DFT results

formula  symmetry  case  method  remark  result  measured
GeF2  Pnma  -  vdW-DF  -  effective mass of electrons 1.04 m_e  -
cuprite (Cu2O)  -  +1.2% (111) biaxial strain  PBEsol  -  volume 12.8 A^3/atom  unstrained Cu2O (Pn-3m): volume = 12.97 Å³/atom (diffraction)
monoclinic GeSn2N4  P2_1/m, monoclinic  +2% (001) biaxial strain  PBE  -  volume 15.9 A^3/atom  -
rhombohedral GeSi13  R3m, rhombohedral  -  Tersoff (force field)  -  volume 20.2 A^3/atom  -
tetragonal NbFeCa2O6  P4/mmm, tetragonal  -  r2SCAN  -  magnetic moment 0.47 μ_B/atom  -
monoclinic NiFeMn  Cm, monoclinic  uniaxially strained by +0.75% along [010]  PBE  -  N(E) within ~0.4 eV of E_F 1.351 states/eV per atom; maximum local spin moment 1.951 Bohr magnetons; ΔE vs. the undeformed cell 0.593 meV per atom; σ (uniaxial, tension positive) 2.335 GPa  -
monoclinic Ti3SiO8  C2/m, monoclinic  -  rigid-ion Morse (force field)  -  volume 9.9 A^3/atom  -
orthorhombic CrLiGeO4  Pnma, orthorhombic  -  PBE+U  -  calculated lowest unoccupied minus highest occupied band energy on the Brillouin-zone sampling grid (can exceed the band gap, 0 if smaller than 0.1 eV) 2.68 eV  -
orthorhombic ordered Ta0.25Nb0.75N  Pmm2, orthorhombic  +3% (001) biaxial strain  PBEsol  -  volume 11.1 A^3/atom  -
hexagonal InAg2  P6_3/mmc, hexagonal  under an applied pressure of 10 GPa  r2SCAN  doubtful  unit-cell edge length c 5.601 angstrom  -
trigonal Sn2Si6C7Ge  P3m1, trigonal  -  optB88-vdW  doubtful  N(E) within ~0.4 eV of E_F 0.109 states/eV per atom  -
rock-salt YN  -  uniaxially strained by -1.5% along [110]  PBEsol  -  volume 14.2 A^3/atom  unstrained YN (Fm-3m): volume = 14.65 Å³/atom (diffraction)
orthorhombic Ti3Hf2SiCN3  Imm2, orthorhombic  -  PBE  -  volume 13.0 A^3/atom  -
tetragonal MnSr2O4  I4/mmm, tetragonal  +1.6% (001) biaxial strain  PBE  -  out-of-plane strain ε_⊥ for the (001) orientation -1.051 %  -
trigonal ordered TiS1.5Te0.5  P3m1, trigonal  +1% (0001) biaxial strain  PBE+D3(BJ)  -  volume 20.3 A^3/atom  -
tetragonal Ca4NSbBr2  I-4m2, tetragonal  -  PBE0@PBE  -  calculated band gap 3.02 eV  -
CdI2-type SnSe2  -  -  HSE06  -  calculated band gap 0.98 eV  band gap = 1.0 eV (1T layered hexagonal (trigonal), optical absorption)
tetragonal VTiHf2N4  P4mm, tetragonal  -  AM05  -  N(E) within ~0.2 eV of E_F 0.503 states/eV per atom  -
beta-CrPO4  Cmcm  -3% biaxial strain in the (001) plane  r2SCAN  not the ground state  effective mass of electrons 1.51 m_e  -
tetragonal TiBaO3  -  -  PBEsol  -  lowest optical-branch frequency at the BZ center (negative for an imaginary mode) -117.5 1/cm; average electronic part of the relative permittivity 6.207; polarization-averaged long-wavelength refractive index 2.491; signed birefringence (n_ε − n_ω) -0.158  electronic permittivity = 5.8 (from n squared), refractive index = 2.365 (at 546 nm), size of the birefringence = 0.064 (single crystal, at 600 nm)
hexagonal PdFe  P6_3/mmc, hexagonal  +1% (0001) biaxial strain  PBE  -  magnetic moment 1.62 μ_B/atom  unstrained PdFe (alloy, Fm-3m): saturation moment per atom = 1.685 μB (magnetic induction)
Al2NP  P3m1  -  PBE  -  G_H 56.00 GPa; Young's modulus E in the Hill approximation 142.9 GPa; C11 175.8 GPa; C12 70.12 GPa; C13 58.31 GPa; C33 236.1 GPa  -
hexagonal Zn3Mn  P6_3/mmc, hexagonal  uniaxially strained by +1% along [1-100]  CHGNet 0.3.0 (machine-learned potential)  -  volume 14.3 A^3/atom  unstrained Zn3Mn (Pm-3m): volume = 14.38 Å³/atom (diffraction)
SnSi4C5  I-4m2  -0.75% biaxial strain in the (100) plane  PBE  doubtful  orientationally averaged effective hole mass (harmonic average) 0.533 m_e  -
SnSi5  P3m1  on the lattice of GeSi5  PBE  -  G_H 44.23 GPa; Young's modulus E in the Hill approximation 116.2 GPa; C11 161.4 GPa; C12 82.26 GPa; C13 61.70 GPa; C33 197.8 GPa  -
trigonal VSc5N6  P-3m1, trigonal  -  PBEsol  -  N(E) within ~0.4 eV of E_F 0.197 states/eV per atom  -
BaH2  Pnma  -  GLLB-SC  -  orientationally averaged effective hole mass (harmonic average) 1.125 m_e  -
monoclinic Sc4Bi2SeTe8  Cm, monoclinic  -  r2SCAN+D3(BJ)  -  volume 31.2 A^3/atom  -
trigonal InAu3Pd  P3m1, trigonal  -  PET-OMat-S (machine-learned potential)  -  volume 20.3 A^3/atom  -
tetragonal B2Te5  I4/m, tetragonal  -  revPBE  -  calculated band gap 0.65 eV  -
hexagonal WSeS  P-6m2, hexagonal  [11-20] axis strained by -2.25%, remaining dimensions unchanged  GFN1-xTB (tight binding)  -  calculated direct gap E_g,dir 1.972 eV  WSeS (alloy, P63/mmc): optical gap = 1.77 eV (1 layer, micro-photoluminescence peak)
monoclinic Ga2O3  -  +3% (001) biaxial strain  GFN1-xTB (tight binding)  -  ΔE vs. the undeformed cell 15.14 meV per atom; mean in-plane normal stress in the tension-positive convention 6.948 GPa  -